Calculated properties

ZrHfSe$_{2}$Te$_{2}$ (space group C2/m), two-dimensional crystal, layer count 1 / PET-MAD-S 1.6 (machine-learned potential) (remark: doubtful: it includes the strain energy of another functional's geometry) / energy of formation -1.27 eV/atom
InScSe$_{3}$ (space group P3m1), two-dimensional crystal, layer count 1 / PBE+D3(BJ) / energy of formation -1.02 eV/atom
TaScO$_{4}$ (space group I-4m2) / DFT-PBEsol / energy of formation -3.23 eV/atom
Bi3Se4 (space group R-3m) / PET-MAD-S 1.6 (machine-learned potential) (remark: doubtful: it includes the strain energy of another functional's geometry) / energy of formation -0.33 eV/atom; vs observed: formation enthalpy -204.5 kJ/mol (powder, 298 K, EMF of concentration cells)
spinel Al$_{2}$CdS$_{4}$ / MACE-MPA-0 (machine-learned potential) / energy of formation -0.96 eV/atom
Fe$_{2}$Mn (space group P-3m1) / DFT-PBEsol / energy of formation 0.06 eV/atom
WSSe (space group P3m1) / MS2 (remark: doubtful: it includes the strain energy of another functional's geometry) / energy of formation -0.70 eV/atom
SnSrS$_{2}$ (space group P2$_{1}$/c) / PET-OMat-S (machine-learned potential) / energy of formation -1.31 eV/atom
NiCrTe$_{2}$ (space group Imm2) / DFT-PBEsol (remark: doubtful: it includes the strain energy of another functional's geometry) / energy of formation 0.02 eV/atom
monoclinic InAlGa₂As₂Sb₂ (space group Pm, #6) / PBE+D3 / energy of formation -0.25 eV/atom
Pt₃TeSSe₄, free-standing 2D crystal / WC (remark: doubtful: it includes the strain energy of another functional's geometry) / energy of formation -0.33 eV/atom
D024 Pd$_{3}$Hf (space group P6$_{3}$/mmc) / PET-OMAD-S (machine-learned potential) / energy of formation -0.89 eV/atom; vs observed: formation enthalpy -354 kJ/mol (powder, direct synthesis calorimetry)
SnSi$_{3}$C$_{4}$ (space group R3m) / DFT-PBE / energy of formation 0.12 eV/atom
tetragonal perovskite HfSrO$_{3}$ / DFT (LDA) (remark: doubtful: it includes the strain energy of another functional's geometry) / energy of formation -3.78 eV/atom; vs observed: HfSrO3 (monoclinic): formation enthalpy -1827 kJ/mol
Al$_{3}$MgB$_{8}$ (space group P6/mmm) / DFT-PBE / energy of formation -0.10 eV/atom
Ti$_{2}$CaPbO$_{6}$ (space group I-42m) / DFT-PBE / energy of formation -2.71 eV/atom